{"formula": "Cs2LiVS4", "sg": "#70", "case": "-1.2% uniaxial strain along [010]", "xc": "MACE-MPA-0 (machine-learned potential)", "volume [Å³/atom]": 32.8, "experiment": "unstrained Cs2LiVS4 (Fddd): volume = 29.98 Å³/atom (diffraction)"}
{"formula": "wurtzite ZnO", "sg": "P63mc", "case": "-1.5% biaxial strain in the (0001) plane", "xc": "DFT (PBEsol)", "volume [Å³/atom]": 11.6, "experiment": "unstrained ZnO (P63mc): volume = 11.90 Å³/atom (293 K, diffraction)"}
{"formula": "MnFe2Co8Ni", "sg": "#35", "case": "-2.4% biaxial strain in the (001) plane", "xc": "MEAM (force field)", "volume [Å³/atom]": 11.0}
{"formula": "CuGaTi2Se6", "sg": "P4/mmm", "xc": "DFT (PBE)", "volume [Å³/atom]": 24.4}
{"formula": "PtSiCSn", "sg": "#156", "case": "at 12 GPa", "xc": "PET-OMat-S (machine-learned potential)", "volume [Å³/atom]": 15.3}
{"formula": "Ge3Si2", "sg": "R3m", "case": "-2.4% biaxial strain in the (0001) plane", "xc": "DFT (PBE)", "volume [Å³/atom]": 21.4}
{"formula": "Ti2N2O", "sg": "Cmc21", "case": "-2% uniaxial strain along [001]", "xc": "SevenNet-0 (machine-learned potential)", "volume [Å³/atom]": 16.3}
{"formula": "Hg3Ni3B4O12", "sg": "R3", "xc": "PBE+U", "volume [Å³/atom]": 12.5}
{"formula": "Ag5CuSn2", "sg": "#25", "case": "-3% biaxial strain in the (010) plane", "xc": "vdW-DF-cx", "volume [Å³/atom]": 17.5}
{"formula": "CdTe", "case": "-1% uniaxial strain along [111]", "xc": "WC", "volume [Å³/atom]": 34.3, "experiment": "unstrained CdTe (F-43m): volume = 34.01 Å³/atom (diffraction)"}
{"formula": "Sr2ZrTiO6", "sg": "#38", "case": "at 2 GPa", "xc": "CHGNet 0.3.0 (machine-learned potential)", "volume [Å³/atom]": 13.6}
{"formula": "3R-MoSe2", "sg": "R3m", "case": "+0.75% biaxial strain in the (0001) plane", "xc": "rev-vdW-DF2", "volume [Å³/atom]": 21.3}
{"formula": "BaPbSr2Hf4O12", "sg": "#139", "xc": "DFT (PBE)", "volume [Å³/atom]": 14.4}
{"formula": "AgIn2Sn2", "sg": "#139", "case": "+1% uniaxial strain along [110]", "xc": "DFT (PBEsol)", "volume [Å³/atom]": 24.0}
{"formula": "SnSi4C3Ge2", "sg": "#160", "case": "at 6 GPa", "xc": "DFT-LDA", "volume [Å³/atom]": 14.4}
{"formula": "HfNbN2", "sg": "#187", "case": "at 10 GPa", "xc": "DFT (PBE)", "volume [Å³/atom]": 10.8}
{"formula": "Nb3ZrO8", "sg": "#121", "case": "-0.75% biaxial strain in the (110) plane", "xc": "MACE-MPA-0 (machine-learned potential)", "volume [Å³/atom]": 11.4}
{"formula": "Cs2AgYF6", "sg": "P4/mmm", "case": "P4/mmm order with 67% unlike pairs", "xc": "PET-OMAD-S (machine-learned potential)", "volume [Å³/atom]": 19.7}
{"formula": "GeSi5N8", "sg": "#6", "case": "-2.4% biaxial strain in the (100) plane", "xc": "GFN1-xTB (tight binding)", "volume [Å³/atom]": 11.2}
{"formula": "TaMnMoP3", "sg": "R3", "xc": "DFT (PBE)", "volume [Å³/atom]": 14.3}
{"formula": "VNiF", "sg": "#160", "case": "-0.75% biaxial strain in the (0001) plane", "xc": "DFT (PBE)", "volume [Å³/atom]": 11.5}
{"formula": "SiO2", "sg": "#33", "xc": "DFT (PBEsol)", "volume [Å³/atom]": 15.1, "experiment": "SiO2 (P3121): volume = 12.62 Å³/atom (diffraction)"}
{"formula": "wurtzite AlP", "sg": "P63mc", "case": "at 3 GPa", "xc": "MACE-MPA-0 (machine-learned potential)", "volume [Å³/atom]": 20.2}
{"formula": "Y2WN2O2", "sg": "#187", "case": "at 2.5 GPa", "xc": "DFT (PBE)", "volume [Å³/atom]": 13.5}